Simulation summary

Calculations on LiSrSb [P4/nmm] with DFT (PBEsol) yield a G_VRH of 25.19 GPa, a Hill Young's modulus EH of 61.22 GPa, a C11 of 77.09 GPa, a C12 of 14.20 GPa and a C13 of 24.01 GPa.
Calculations on LaY3Pd4O10 [Pm] ((001)-plane biaxial strain: +2.4%, cell clamped out of plane) with PBE0 yield a calculated E_gap of 3.49 eV.
Calculations on SnSi2CGe2 [Imm2] with PET-MAD-S 1.6 (machine-learned potential) yield a G_VRH of 52.20 GPa, a Hill Young's modulus EH of 132.1 GPa, a polycrystalline Poisson's ratio ν (Hill average) of 0.265, an empirically predicted hardness HV of 7.882 GPa, a vL (polycrystal) of 5.824 km/s and a vt (polycrystal) of 3.292 km/s.
Calculations on zinc-blende boron nitride (uniaxial strain ∥ [001]: +1.2%) with HISS yield a lowest optical phonon frequency at Γ (imaginary shown as negative) of 1097 1/cm.
Calculations on ordered Sr0.25Ca0.75S [P4/mmm] (uniaxial strain ∥ [110]: +0.75%) with DFT (PBEsol) yield a ΔE vs. the undeformed cell of 0.507 meV per atom and an axial stress under uniaxial loading (tensile positive) of 0.909 GPa.
Calculations on trigonal barium silicide [P-3m1] (-0.75% isotropic strain within the (0001) plane) with r2SCAN meta-GGA yield a cell parameter a of 4.026 Å, a c-axis length of 5.404 Å, a ρ of 4.236 g/cc, a ⟨dNN⟩ of 2.720 Å, a minimum first-shell distance around Ba of 3.309 Å and a maximum first-shell Ba–neighbour separation r_max of 3.309 Å. As measured, BaSi2 (high-pressure form, EuGe2 type, P-3m1) has a = 4.047, c = 5.33 Å (X-ray diffraction) and a density of 4.26 g/cm³.
With DFT-LDA, we obtain for Na3Ag3Sb2 [R-3m] (uniaxial strain ∥ [0001]: +1%) a volume of 23.9 Å³/atom.
With DFT-LDA, we obtain for CaCo2Si2 [I4/mmm] (-1.2% biaxial strain in the (001) plane) a calculated E_gap of 0.00 eV.
With PET-MAD-S 1.6 (machine-learned potential), we obtain for Nb6ReAl [Pm-3] a lowest optical phonon frequency at Γ (imaginary shown as negative) of 97.86 1/cm.
Calculations on Rh2PtNiAl4 [R-3m] with r2SCAN meta-GGA yield a volume of 13.2 Å³/atom.
Calculations on 4H-SiC [P63mc] with N12 yield a volume of 10.0 Å³/atom. As measured, SiC (24-layer polytype, R3m) has a volume of 10.37 Å³/atom (diffraction).
Calculations on HfNi2Si2 [I4/mmm] (uniaxial strain ∥ [001]: -2%) with r2SCAN meta-GGA yield a density of states N(E) averaged over approximately EF ± 0.2 eV of 0.460 states/eV per atom, a polarization-averaged intraband plasma energy of 5.595 eV, a Drude ħω_p (ab-plane component) of 4.925 eV, a bare c-axis plasma frequency ωp,c of 6.736 eV, a (ρλ)_avg over directions of 9.625 10⁻¹⁶ Ω m² and an in-plane ρ0 × λ (⊥ c) of 11.61 10⁻¹⁶ Ω m².
Calculations on MgPbTi2O6 [Pmm2] with PET-OMat-S (machine-learned potential) yield a volume of 13.6 Å³/atom.
Calculations on Ag8SF6 [R-3] with r2SCAN+rVV10 yield a volume of 15.6 Å³/atom.
Calculations on MnZnTe2 [P-4m2] with r2SCAN+rVV10 yield a calculated E_gap of 1.69 eV. In the lab, MnZnTe2 (alloy, F-43m) shows an optical gap of 2.0 eV (UV-vis-NIR absorption edge).
With HSE06 hybrid DFT, we obtain for AgPbBr2Cl [Pm] a calculated E_gap of 3.77 eV.
Calculations on Sr2ScNbO6 [Fm-3m] with N12 yield a ΔHf of -3.06 eV/atom.
Calculations on Ga2AlAsSb2 [P3m1] (uniaxial strain ∥ [0001]: +1.5%) with r2SCAN meta-GGA yield a volume of 27.3 Å³/atom.
Calculations on Hg2Zn4S5Se [R3m] with Stillinger-Weber (force field) (remark: without LO-TO splitting) yield a highest-frequency Γ mode without LO–TO splitting of 454 1/cm.
With DFT (PBEsol), we obtain for Nb6IrSn [Pm-3] a polycrystalline Poisson's ratio ν (Hill average) of 0.317, a vL (polycrystal) of 5.522 km/s, a vt (polycrystal) of 2.858 km/s and a Debye temperature from elastic constants of 367.8 K.
Calculations on beta-cristobalite aluminium orthophosphate with DFT (PBEsol) yield a lowest optical phonon frequency at Γ (imaginary shown as negative) of -77.94 1/cm.
With r2SCAN meta-GGA, we obtain for MgTi2Pt3 [P4/mmm] (remark: without LO-TO splitting) a highest-frequency Γ mode without LO–TO splitting of 300 1/cm.
Calculations on bridgmanite (magnesium metasilicate) with HSE06 hybrid DFT yield a calculated E_gap of 8.05 eV. When MgSiO3 (enstatite, Pbca) is measured, the band gap is 8.8 eV (300 K, normal-incidence specular reflectance).
Calculations on KAsS2 [P-3m1] with SCAN yield a reciprocal of the direction-averaged inverse hole effective mass of 0.936 mₑ.